CoNiCu(110) surface (space group #44), 10.1 Å thin film / revPBE / work function φ: 4.84 eV
SrPtAs(11-20) surface (space group #194), 4.2 Å thin film / LDA / work function φ: 3.76 eV
ScVSi2(100) surface (space group #31), 7.2 Å thin film / TPSS / work function φ: 3.83 eV
alpha-Co(0001) surface, 18.1 Å thin film / GGA-PBE / work function φ: 4.96 eV [expt.: work function 5.1 eV (hcp, (0001) face, 300 K, photoemission)]